DFT results

Task: estimate the vdW-DF-cx result for AuSnSb (F-43m).
Answer: volume 26.5 Å^3/atom

Q: What does PET-OMat-S (machine-learned potential) give for ZrV2N (P4/nmm)?
A: The volume is 13.2 Å^3/atom.

Q: What does PBEsol give for NiCo6Ge (P-6m2) ((0001)-plane biaxial strain: +1.5%)?
A: The volume is 10.9 Å^3/atom.

Q: What does r²SCAN+rVV10 give for Ba2TaO4 (I4/mmm) (uniaxially strained by +0.8% along [001])?
A: The volume is 15.9 Å^3/atom.

Task: estimate the PBEsol result for PbGa2Te4 (Cccm).
Answer: volume 30.9 Å^3/atom

Task: estimate the r²SCAN+D3(BJ) result for CCl3F3Ge (C2/m).
Answer: volume 21.7 Å^3/atom

Task: estimate the PBEsol result for MnFe2CoNi (P4mm) (remark: doubtful).
Answer: volume 10.6 Å^3/atom

Task: estimate the MACE-MPA-0 (machine-learned potential) result for RuRh (P-3m1) (+3% uniaxial strain along [11-20]).
Answer: volume 14.2 Å^3/atom

Task: estimate the HSE06 result for ordered Sr0.5Ca0.5F2 (P4/mmm) ((001)-plane biaxial strain: -1%).
Answer: volume 14.8 Å^3/atom

Q: What does MACE-MPA-0 (machine-learned potential) give for Lu2S3 (Fddd)?
A: The volume is 24.1 Å^3/atom.

Q: What does LDA give for KAlF4 (P4/mbm)?
A: The volume is 12.3 Å^3/atom.
When it is measured, the volume is 13.05 Å³/atom (diffraction).

Q: What does MACE-MPA-0 (machine-learned potential) give for CdZn2STe2 (C222)?
A: The volume is 25.3 Å^3/atom.

Task: estimate the Stillinger-Weber (force field) result for ordered Cd0.75Hg0.25S (R3m) ((11-20)-plane biaxial strain: +2%).
Answer: volume 25.6 Å^3/atom

Task: estimate the r2SCAN result for Al6Si5 (R-3c) (uniaxially strained by +2% along [0001]).
Answer: volume 19.4 Å^3/atom

Q: What does WC give for B2 FeCo (Pm-3m)?
A: The volume is 11.2 Å^3/atom.
Measurements on FeCo (Pm-3m) find a volume of 11.66 Å³/atom (diffraction).

Q: What does r2SCAN give for Pt5Ag3 (R-3m)?
A: The volume is 15.8 Å^3/atom.

Q: What does PBEsol give for Ni5Si (Cmmm) ((001)-plane biaxial strain: +0.8%)?
A: The volume is 10.5 Å^3/atom.

Task: estimate the PBEsol result for β-Ga2O3 (C2/m).
Answer: volume 10.6 Å^3/atom
Experimentally, it has a volume of 10.44 Å³/atom (273 K, diffraction).

Task: estimate the r²SCAN+D4 result for O (I4/mmm).
Answer: volume 10.3 Å^3/atom

Q: What does PET-MAD-S 1.6 (machine-learned potential) give for WRh3 (Pm-3m)?
A: The volume is 14.1 Å^3/atom.
When WRh3 (P63/mmc) is measured, the volume is 14.00 Å³/atom (diffraction).

Task: estimate the LDA result for CsBiSSe (R3m) ((0001)-plane biaxial strain: -0.8%).
Answer: volume 30.2 Å^3/atom

Task: estimate the PBEsol result for MnFe2In3 (Cmmm).
Answer: volume 16.0 Å^3/atom

Q: What does PBEsol give for Rh6PdCu (C2/m)?
A: The volume is 13.4 Å^3/atom.

Q: What does HSE06 give for YNaSn2S4 (P2/m)?
A: The volume is 23.6 Å^3/atom.